Crystal & Symmetry & System & Functional & Mean atomic volume [Å³ per atom] & measured \\
\hline
CaC2-I & I4/mmm, #139 & - & PET-OMAD-S (machine-learned potential) & 15.4 & CaC2 (P-1): volume = 16.32 Å³/atom (diffraction) \\
C2 Ta1 Ti1 & P-4m2, #115 & - & DFT (PBEsol) & 13.3 & - \\
diamond (C) & - & at 5 GPa & PET-OMAD-S (machine-learned potential) & 5.5 & C (Fd-3m) at ambient pressure: volume = 5.67 Å³/atom (313 K, diffraction) \\
rock-salt MgS & Fm-3m & - & DFT (PBEsol) & 17.3 & volume = 17.61 Å³/atom (diffraction) \\
CsCl-type IrAl & - & at 2 GPa & AM05 & 13.2 & - \\
diamond cubic Sn & - & +1.5% biaxial strain in the (001) plane & MACE-MPA-0 (machine-learned potential) & 36.2 & unstrained Sn (Fd-3m): volume = 34.19 Å³/atom (diffraction) \\
B2 ZrRu & - & -1.5% biaxial strain in the (001) plane & PET-MAD-S 1.6 (machine-learned potential) & 17.1 & unstrained ZrRu (Pm-3m): volume = 17.21 Å³/atom (diffraction) \\
As1 B2 N1 & P-4m2, #115 & - & rev-vdW-DF2 & 9.7 & - \\
stishovite (SiO2) & P4_2/mnm, #136 & at 4 GPa & DFT (PBEsol) & 7.8 & SiO2 (P42/mnm) at ambient pressure: volume = 7.75 Å³/atom (diffraction) \\
Ge1 O4 Ti1 & Cmmm, #65 & - & SevenNet-0 (machine-learned potential) & 10.3 & - \\
delafossite AgInO2 & R-3m, #166 & at 16 GPa & SCAN & 13.2 & AgInO2 (R-3m) at ambient pressure: volume = 14.63 Å³/atom (diffraction) \\
B2 MgAg & Pm-3m & - & DFT (PBEsol) & 17.6 & volume = 17.64 Å³/atom (diffraction) \\
B1 Ga1 P2 & P3m1, #156 & - & r2SCAN meta-GGA & 16.0 & - \\
C1 V2 & P-3m1, #164 & - & PET-OMAD-S (machine-learned potential) & 10.6 & C1 V2 (Pbcn): volume = 10.99 Å³/atom (diffraction) \\
Ca1 Mg2 Sb2 & P-3m1, #164 & -1% biaxial strain in the (0001) plane & DFT-LDA & 26.8 & unstrained Ca1 Mg2 Sb2 (P-3m1): volume = 28.51 Å³/atom (diffraction) \\
ZnTe & F-43m & +3% uniaxial strain along [111] & bond-order (force field) & 27.7 & unstrained ZnTe (F-43m): volume = 28.22 Å³/atom (diffraction) \\
elpasolite Cs2NaYF6 & - & - & r2SCAN meta-GGA & 18.3 & - \\
Cd1 Te1 & - & -1.5% uniaxial strain along [001] & PET-OMat-S (machine-learned potential) & 36.3 & unstrained Cd1 Te1 (F-43m): volume = 34.01 Å³/atom (diffraction) \\
Al1 P2 & P6/mmm, #191 & - & r2SCAN meta-GGA & 15.4 & - \\
ZnO & F-43m & +1.5% biaxial strain in the (111) plane & PBE+D3 & 12.5 & unstrained ZnO (P63mc): volume = 11.90 Å³/atom (293 K, diffraction) \\
AlSb & F-43m & - & r2SCAN meta-GGA & 29.4 & volume = 28.86 Å³/atom (diffraction) \\
hexagonal HfB2 & - & - & DFT (PBE) & 9.9 & volume = 9.90 Å³/atom (diffraction) \\
Se4 Sn1 Zr1 & I-4, #82 & - & MS2 & 32.7 & - \\
epsilon-ZrH2 & I4/mmm, #139 & at 5 GPa & PET-OMAD-S (machine-learned potential) & 8.6 & ZrH2 (I4/mmm) at ambient pressure: volume = 9.13 Å³/atom (diffraction) \\
Pb1 S2 Zn1 & P-4m2, #115 & - & BLYP & 29.4 & - \\
HfMoCN & P3m1 & - & DFT (PBEsol) & 11.0 & - \\
LuNi2 Laves phase & Fd-3m & - & DFT (PBEsol) & 14.1 & volume = 14.69 Å³/atom (diffraction) \\
rock-salt MgSe & Fm-3m, #225 & -1.5% uniaxial strain along [110] & DFT (PBE) & 21.2 & - \\
As1 Cu1 Mg1 & P4/nmm, #129 & - & PET-MAD-S 1.6 (machine-learned potential) & 17.2 & volume = 16.31 Å³/atom (diffraction) \\
InAuPdSb & P3m1 & - & PW91 & 22.0 & - \\
half-Heusler HfNiSi & - & - & DFT (PBEsol) & 15.6 & - \\
WC-type NbN & - & at 4.5 GPa & DFT (PBEsol) & 10.5 & NbN (P-6m2) at ambient pressure: volume = 10.44 Å³/atom (diffraction) \\